Simulation summary

## BiSc<sub>3</sub>O<sub>6</sub> (#146)
SevenNet-0+D3(BJ) (machine-learned potential) results
volume: 12.6 Å³/atom

## SnPbSeTe (P4/mmm), -1.5% uniaxial strain along [001]
LDA results
volume: 28.5 Å³/atom

## Co3Ni2Si10 (I4/mmm)
PBEsol results
volume: 12.6 Å³/atom

## Al8As7Sb (Pm), +1% biaxial strain in the (001) plane
GFN1-xTB (tight binding) results
volume: 22.3 Å³/atom

## Ru2CoIrSi8 (R-3m)
PBE results
volume: 14.7 Å³/atom

## GaAlO<sub>3</sub> (#161)
PW91 results
volume: 9.4 Å³/atom

## anatase titanium dioxide
CHGNet 0.3.0+D3(BJ) (machine-learned potential) results
volume: 11.5 Å³/atom
lab value: volume 11.36 Å³/atom (diffraction)

## Cu<sub>2</sub>MgSiO<sub>4</sub> (#164)
PBE results
volume: 11.0 Å³/atom

## Ti2SSe3 (P3m1)
PBE+D3(BJ) results
volume: 20.4 Å³/atom

## ordered LiGaS<sub>0.75</sub>Se<sub>1.25</sub> (#156)
LDA results
volume: 20.2 Å³/atom

## LiGaGe (#186), ε<sub>biax</sub> = -1% in the (0001) plane
rSCAN results
volume: 16.9 Å³/atom
lab value: unstrained LiGaGe (P63mc): volume 17.07 Å³/atom (diffraction)

## RePdAgIn (F-43m)
revPBE results
volume: 17.7 Å³/atom